PBEsol gives Zr3NbO8 (space group Pmmm) a cell volume per atom of 11 Å³/atom.

PBE gives BaYbPBr (space group R3m) (uniaxial [0001] strain of -3.6%) a cell volume per atom of 32 Å³/atom.

SevenNet-0 (machine-learned potential) predicts that HgZnSSe (space group P3m1) (-1.5% biaxial strain in the (0001) plane) has a cell volume per atom of 25 Å³/atom.

In the lab, unstrained Si3N4 (P63/m) shows a volume of 10.39 Å³/atom (200 K, diffraction). MACE-MPA-0 (machine-learned potential) predicts that gamma-Si3N4 ((001) in-plane biaxial strain of +0.75%) has a cell volume per atom of 9 Å³/atom.

PET-OMat-S+D3(BJ) (machine-learned potential) gives ZrSnO4 (space group P-3m1) a cell volume per atom of 14 Å³/atom.

PBEsol predicts that HfTi2C2N (space group P-3m1) has a cell volume per atom of 10 Å³/atom.

PBE+D3(BJ) predicts that Sn2GeSe6 (space group C2/m) ((001) in-plane biaxial strain of -2.4%) has a cell volume per atom of 24 Å³/atom.

PBE gives beta-Ge3N4 (space group P63/m) ((0001) in-plane biaxial strain of -0.5%) a cell volume per atom of 13 Å³/atom.

r²SCAN gives Al2SbAs (space group P-4m2) a cell volume per atom of 26 Å³/atom.

PBEsol predicts that CdMgSSe (space group P3m1) ((11-20) in-plane biaxial strain of +1%) has a cell volume per atom of 26 Å³/atom.

As measured, MnSb (P63/mmc) has a volume of 21.57 Å³/atom (diffraction). PBE predicts that NiAs-type MnSb (space group P63/mmc) (remark: not the ground state) has a cell volume per atom of 20 Å³/atom.

PBEsol predicts that BiP (space group F-43m) has a cell volume per atom of 33 Å³/atom.

PBE+D3 gives Ge4S7Se (space group P3m1) a cell volume per atom of 20 Å³/atom.

LDA gives RhNi2Cu (space group Cmmm) a cell volume per atom of 11 Å³/atom.

PET-MAD-S 1.6 (machine-learned potential) gives InAl2N3 (space group Immm) a cell volume per atom of 10 Å³/atom.

SevenNet-l3i5 (machine-learned potential) predicts that HgZnTe2 (space group P3m1) has a cell volume per atom of 33 Å³/atom.

When ScAlO3 (Pnma) at ambient pressure is measured, the volume is 9.30 Å³/atom (diffraction). MACE-MPA-0 (machine-learned potential) predicts that ScAlO3 (space group R32) (at 8 GPa) has a cell volume per atom of 10 Å³/atom.

MACE-MPA-0 (machine-learned potential) gives K2CoTiO4 (space group Pmm2) a cell volume per atom of 13 Å³/atom.

PET-OMat-S+D3(BJ) (machine-learned potential) predicts that Bi2Te2Se (space group R3m) (+1.6% uniaxial strain along [1-100]) has a cell volume per atom of 32 Å³/atom.

PET-OMAD-S (machine-learned potential) predicts that Hf2Nb3N5 (space group R-3m) has a cell volume per atom of 11 Å³/atom.

PBE predicts that ZnCr2Te4 (space group Fd-3m) has a cell volume per atom of 27 Å³/atom.

PET-OMAD-S+D3(BJ) (machine-learned potential) gives SiTeO4 (space group Cmmm) a cell volume per atom of 11 Å³/atom.

r²SCAN predicts that WIrO6 (space group P4/mmm) (uniaxial [001] strain of -2.4%) has a cell volume per atom of 13 Å³/atom.

PET-OMat-S+D3(BJ) (machine-learned potential) predicts that Al2Ge4O11 (space group P-1) has a cell volume per atom of 14 Å³/atom.